monoclinic bismuth telluride iodide (#14) was studied in PBE+D3(BJ), where its ΔHf equals -0.44 eV/atom. As measured, BiTeI (P3m1) has a formation enthalpy of -82.58 kJ/mol (298 K, EMF data of Aliev and Babanly 2008). monoclinic Sr4IBr7 (#8) was studied in PBE (remark: doubtful: it includes the strain energy of another functional's geometry), where its ΔHf equals -2.18 eV/atom. orthorhombic TaNbTi2Si4 (#47) was studied in TPSS (remark: doubtful: it includes the strain energy of another functional's geometry), where its ΔHf equals -0.45 eV/atom. Within PBE, monoclinic Ga3Al5 (#12) (remark: doubtful: it includes the strain energy of another functional's geometry) is found to have a ΔHf of 0.04 eV/atom. Within r2SCAN+SOC, orthorhombic AuAgLi3H5 (#44) (remark: doubtful: it includes the strain energy of another functional's geometry) is found to have a ΔHf of -0.13 eV/atom. orthorhombic TaBiPbSrO6 (#38) (Amm2 order with 100% unlike pairs) was studied in PBEsol, where its ΔHf equals -2.10 eV/atom. Within SevenNet-l3i5 (machine-learned potential), tetragonal PbGeZr2O6 (#123) is found to have a ΔHf of -2.16 eV/atom. Within PET-MAD-S 1.6 (machine-learned potential), cubic GaPb (#221) is found to have a ΔHf of 0.19 eV/atom. Within optB88-vdW, trigonal WTaS2Se2 (#156) (remark: doubtful: it includes the strain energy of another functional's geometry) is found to have a ΔHf of -0.86 eV/atom. Within PBEsol, rhombohedral NiCdSeTe (#160) is found to have a ΔHf of -0.10 eV/atom. Within MACE-MPA-0 (machine-learned potential), trigonal Zn2EuAs2 (#164) is found to have a ΔHf of -0.70 eV/atom. Within PBE, RbBiO2 (R-3m) is found to have a ΔHf of -1.23 eV/atom. Pb3C2Ge (Pm) was studied in PBE, where its ΔHf equals 1.15 eV/atom. rhombohedral Ag2AuRuLu4 (#166) was studied in PET-OMAD-S (machine-learned potential), where its ΔHf equals -0.53 eV/atom. Within LDA, VPtSSe3 (P3m1) (remark: doubtful: it includes the strain energy of another functional's geometry) is found to have a ΔHf of -0.55 eV/atom. hexagonal molybdenum mononitride (#194) was studied in PBE (remark: doubtful: it includes the strain energy of another functional's geometry), where its ΔHf equals -0.41 eV/atom. When MoN (phase not stated) is measured, the formation enthalpy is -70 kJ/mol.